Crystal & Symmetry & Method & B$_{0}$ [GPa] & observed \\
\hline
Ru$_{5}$Rh & #8 & r2SCAN meta-GGA & 330 & - \\
CrSnO$_{2}$ & #166 & r2SCAN meta-GGA & 150 & - \\
Zr$_{3}$Te$_{2}$S$_{4}$ & #156 & r2SCAN+rVV10 & 33 & - \\
double perovskite Ca$_{2}$FeTaO$_{6}$ & - & r2SCAN+U & 177 & - \\
CaMgS2 & R-3m & r2SCAN+rVV10 & 71 & - \\
ZnZrNb$_{2}$O$_{8}$ & #3 & r2SCAN meta-GGA & 161 & - \\
caesium antimony bromide (Cs$_{3}$Sb$_{2}$Br$_{9}$) & #164 & r2SCAN+rVV10 & 16 & bulk modulus = 13.1 GPa (trigonal layered halide perovskite, powder, high-pressure synchrotron XRD) \\
HfTi$_{4}$Bi$_{4}$ & #87 & r2SCAN meta-GGA & 54 & - \\